{"formula": "Ba2YS3", "sg": "P-3m1", "xc": "GGA-PBEsol", "energy of formation [eV/atom]": -2.13}
{"formula": "LiTlS", "sg": "P3m1", "xc": "r²SCAN", "remark": "doubtful", "mean electron mass [m_e]": 0.50}
{"formula": "BaAl2B2O7", "sg": "R32", "xc": "GGA-PBEsol", "highest zone-centre vibration of the computed cell [cm⁻¹]": 1276}
{"formula": "LiInTe2", "sg": "P-3m1", "case": "-1.5% uniaxial strain along [11-20]", "xc": "HSE", "lattice constant a [Å]": 4.236, "lattice constant c [Å]": 6.961, "density [g/cm³]": 5.851, "mean distance to the nearest neighbour [Å]": 2.972, "shortest distance from Li to its first shell of neighbours [Å]": 3.000, "longest distance from Li to its first shell of neighbours [Å]": 3.020, "experiment": "unstrained LiInTe2 (tetragonal, I-42d): density = 4.87 g/cm³"}
{"formula": "VGeO4", "sg": "I-4", "case": "ε = -3% along [001], all other strain components zero", "xc": "r²SCAN", "largest spin moment on one atom [μB]": 0.796, "energy relative to the unstrained cell [meV/atom]": 2.755, "uniaxial stress, positive in tension [GPa]": -1.623}
{"formula": "CdI2-type VTe2", "case": "-4.5% biaxial (0001) strain at constant perpendicular cell length", "xc": "HSE06+D3(BJ)", "remark": "without LO-TO splitting", "top optical phonon [cm-1]": 298}
{"formula": "TlPbGaBr6", "sg": "P3", "xc": "GGA-PBEsol", "calculated band gap [eV]": 2.22}
{"formula": "Ba2CdH6", "sg": "P-3m1", "xc": "revTPSS", "hole mass (harmonic mean over directions) [m_e]": 0.642}
{"formula": "3C-SiC", "sg": "F-43m", "case": "biaxially strained by +1.5% in the (110) plane", "xc": "r²SCAN", "remark": "without LO-TO splitting", "top optical phonon [cm-1]": 787, "experiment": "unstrained SiC (3C (zinc blende), F-43m): highest zone-centre phonon = 797.5 cm⁻¹ (292 K, FTIR reflectance)"}
{"formula": "TiSi", "sg": "Cmcm", "xc": "PBEsol+DMFT", "largest lasting moment of a d shell in the paramagnet [μB]": 0.093, "largest instantaneous moment of a d shell [μB]": 1.641, "mass enhancement of the quasiparticles": 1.146}
{"formula": "LuSc2S3", "sg": "P-3m1", "xc": "DFT-LDA", "energy of formation [eV/atom]": -2.13}
{"formula": "2H-SnS2", "sg": "P-3m1", "case": "[11-20] axis strained uniaxially by -0.8%", "xc": "vdW-DF2", "volume [Å³/atom]": 25.9}